Simulation summary

Experiment gives CdP2O6 (Pbca) a volume of 12.86 Å³/atom (diffraction). Within PBEsol, CdP2O6 (C2/c, #15) is found to have a volume of 13.0 Å³ per atom.
Within PBE, AgIn (P-6m2, #187) is found to have a mean density of states in a window of roughly ±0.2 eV centred on EF of 0.311 states/eV per atom and an average Fermi velocity of 11.39 10⁵ m/s.
Within PBE+D3(BJ), SnCuO2 (P4mm) (at 4 GPa) is found to have a volume of 13.4 Å³ per atom.
In experiments on Pt2Si (I4/mmm) at ambient pressure, the density is 16.268 g/cm³ (X-ray). In experiments on Pt2Si (I4/mmm) at ambient pressure, a = 3.948, c = 5.963 Å (diffraction). Within PBE, Pt2Si (I4/mmm, #139) (pressurized to 2.5 GPa) is found to have an a of 3.953 Å, a c-axis lattice parameter of 5.978 Å, a ρ of 14.87 g/cm³, an average nearest-neighbor distance ⟨dNN⟩ of 2.478 Å, a minimum first-shell distance around Pt of 2.478 Å and a maximum distance from Pt to its first-shell neighbors of 2.989 Å.